roquesite (CuInS₂) / HSE03 / calculated Eg 1.1 eV; vs measured: band gap = 1.53 eV (chalcopyrite, 300 K)
YSc₂S₃ (space group P-3m1) / HSE12s / calculated Eg 0.0 eV
baddeleyite-type HfO₂, +1.5% shear strain between [010] and [001] / DD-RSH-CAM / calculated Eg 6.7 eV; vs measured: unstrained HfO2 (monoclinic, P21/c): band gap = 6.0 eV (approximate)
LiMgIr4Sn4 (space group Pmm2), -0.75% biaxial strain in the (001) plane / DFT (PBEsol) / calculated Eg 0.0 eV
NbMoCdC (space group P-3m1) / HSE06 hybrid DFT / calculated Eg 0.0 eV
LiRuO₃ (space group P2₁/c) / r2SCAN0 (remark: doubtful: the k-points may have missed a band edge, or a crossing of bands) / calculated Eg 3.3 eV
Zr₄SnSe₆Te₄ (space group P3m1) / SG4 / calculated Eg 0.0 eV
Zr₅Co₂SiGe₃ (space group P3m1) / PBEsol+SOC / calculated Eg 0.0 eV
Ge₆Se₅Te (space group C2/m) / HSE06 hybrid DFT / calculated Eg 0.3 eV
MnH₂ (space group I4/mmm), at 10 GPa / r2SCAN meta-GGA (remark: not the ground state) / calculated Eg 0.0 eV
C24H16S2 (space group P21/c) / HSE06+D3 / calculated Eg 2.5 eV
K₂TlPO₄ (space group Imm2) / HSE06 hybrid DFT / calculated Eg 5.1 eV
NaCrHfTe4 (space group Cm) / HSE06 hybrid DFT / calculated Eg 0.5 eV
MnCu₃Zn₄ (space group P4/mmm), +1.5% biaxial strain in the (100) plane / MS1 / calculated Eg 0.0 eV
AgHgSbSe₂ (space group P2₁/m) / DFT (PBEsol) / calculated Eg 0.0 eV
ZnInAsS (space group R3m), on the lattice of CdInAsS / B1WC / calculated Eg 0.6 eV
Ba₄Rh₂AuZn (space group P-6m2) / HSE06 hybrid DFT / calculated Eg 0.0 eV
AlCoSe₃ (space group Cmc2₁), on the lattice of FeCoSe3 / r2SCAN meta-GGA / calculated Eg 0.0 eV
Co5Ge (space group P-3m1), at 2.5 GPa / DFT (PBEsol) / calculated Eg 0.0 eV
YCu₂Al₃ (space group P6/mmm) / HSE06 hybrid DFT / calculated Eg 0.0 eV
scheelite-type LuVO₄ (space group I4₁/a), +1.6% biaxial strain in the (001) plane, other dimensions held / HSE06 hybrid DFT / calculated Eg 4.3 eV; vs measured: unstrained LuVO4 (I41/amd): band gap = 3.87 eV (luminescence excitation spectra)
Ta₆FeP₂ (space group P-62m), +3.38% shear strain between [1-100] and [11-20] / DFT (PBEsol) / calculated Eg 0.0 eV
GeC2O4 (space group C2/c) / r2SCAN+rVV10 / calculated Eg 2.9 eV
In₃AlNAs₃ (space group P3m1) / WC / calculated Eg 0.0 eV